Calculated properties

Formula & Space group & Case & Theory & Remark & Highest-frequency Γ mode without LO–TO splitting [cm⁻¹] & measured \\
\hline
Al$_3$B$_3$N$_5$Sb & Amm2 & - & PET-OMAD-S (machine-learned potential) & without LO-TO splitting & 1304 & - \\
graphite (C) & P6$_3$/mmc & ε$_{biax}$ = -1.6% in the (0001) plane & rev-vdW-DF2 & without LO-TO splitting & 1661 & unstrained C (hexagonal graphite, P63/mmc): highest zone-centre phonon = 1588 cm⁻¹ (infrared spectroscopy) \\
gallium aluminum nitride (GaAlN$_2$) & Pmc2$_1$ & -3% axial strain in the [010] direction & PBEsol & without LO-TO splitting & 727 & - \\
TaO$_2$F & P4/mmm & -3.6% strain along the [001] axis, no transverse cell relaxation & PBE & without LO-TO splitting & 604 & - \\
cadmium zinc sulfide (CdZnS$_2$) & P3m1 & - & PBE & without LO-TO splitting & 309 & - \\
WMoS$_2$Se$_2$ & P$\bar{6}$m2 & ε$_{biax}$ = +3% in the (0001) plane, all other strains zero & PBE+D3(BJ) & without LO-TO splitting & 438 & - \\
scandium gallium oxide (ScGaO$_3$) & R3c & constrained to the InGaO$_3$ lattice & PBEsol & without LO-TO splitting & 604 & - \\
wurtzite InP & - & +1.5% axial strain in the [0001] direction & Vashishta (force field) & without LO-TO splitting & 350 & unstrained InP (zinc blende, F-43m): highest zone-centre phonon = 305 cm⁻¹ (single crystal, 300 K, Raman scattering) \\
Si$_2$GeN$_4$ & P2$_1$/m & +1% axial strain in the [010] direction & GFN1-xTB (tight binding) & without LO-TO splitting & 855 & - \\
scandium aluminum nitride (ScAlN$_2$) & P3m1 & - & PBE+rVV10L & without LO-TO splitting & 659 & - \\
cobalt zirconium silicide (Co$_2$ZrSi$_2$) & I4/mmm & -1.5% axial strain in the [110] direction & SevenNet-0 (machine-learned potential) & without LO-TO splitting & 452 & - \\
antifluorite Li$_2$S & - & - & PBE+D3 & without LO-TO splitting & 414 & highest zone-centre phonon = 373 cm⁻¹ (powder, Raman spectroscopy) \\
CuPdSn & I4/mmm & - & PET-OMat-S (machine-learned potential) & without LO-TO splitting & 199 & - \\
SnSiO4 & Cmmm & +4.5% shear strain between [001] and [010] & LDA & without LO-TO splitting & 849 & - \\
tungsten germanide (WGe$_2$) & I4/mmm & under 3 GPa pressure & PET-OMAD-S (machine-learned potential) & without LO-TO splitting & 266 & - \\
C15 Au$_2$Pb & - & ε$_{biax}$ = +2.4% in the (110) plane & SevenNet-0 (machine-learned potential) & without LO-TO splitting & 147 & - \\
tetragonal WSi2 & I4/mmm & - & PBEsol & without LO-TO splitting & 451 & WSi2 (I4/mmm): highest zone-centre phonon = 450 cm⁻¹ (film, Raman scattering) \\
hafnium zirconium oxide (HfZrO$_4$) & I$\bar{4}$m2 & - & PBEsol & without LO-TO splitting & 629 & - \\
intermetallic Co$_2$RuNi & P$\bar{6}$m2 & - & MACE-MPA-0 (machine-learned potential) & not the ground state; without LO-TO splitting & 235 & - \\
WMoSe4 & - & sheet, +2.4% uniaxial strain along a shortest lattice vector & PBEsol & without LO-TO splitting & 340 & - \\
calcium zinc copper oxide (Ca$_3$ZnCu$_2$O$_6$) & P2/m & - & SevenNet-0 (machine-learned potential) & without LO-TO splitting & 594 & - \\
CuGaOTe & P3m1 & - & MACE-MPA-0 (machine-learned potential) & without LO-TO splitting & 340 & - \\
niobium selenide (NbSe$_2$) & - & ultrathin sheet, biaxially strained in plane by -0.75% & GFN1-xTB (tight binding) & without LO-TO splitting & 273 & - \\
B2 ScRu & - & +3% axial strain in the [110] direction & PBE & without LO-TO splitting & 214 & - \\